Simulation summary

Formula & Symmetry & System & Method & Result & measured \\
\hline
molybdenum indium telluride (Mo$_3$InTe$_3$) & P6$_3$/m & under uniaxial strain of +2% in the [11$\bar{2}$0] direction, other dimensions fixed & PBE & lowest optical phonon frequency at Γ (imaginary shown as negative) 23.98 cm^-1 & - \\
shandite-type Ni3Sn2S2 & R-3m & +2% biaxial strain in the (11-20) plane & vdW-DF2 & DOS within ~0.2 eV of E$_F$ 0.458 states/eV per atom; E$_{strained}$ − E$_{unstrained}$ 3.096 meV per atom; average in-plane stress (tensile positive) 1.204 GPa & - \\
niobium rhenium sulfide (NbReS$_4$) & P$\bar{6}$m2 & at a pressure of 1.5 GPa & LDA & calculated VBM–CBM gap 0.00 eV & NbReS4 (alloy, P-6m2): optical gap 1.03 eV (1 layer, FTIR absorption onset) \\
6H-Ba$_3$CoO$_9$Sb$_2$ & - & - & PBE+U & lattice constant a 5.915 Å; cell length c 14.68 Å & a = 5.853, c = 14.445 Å (diffraction) \\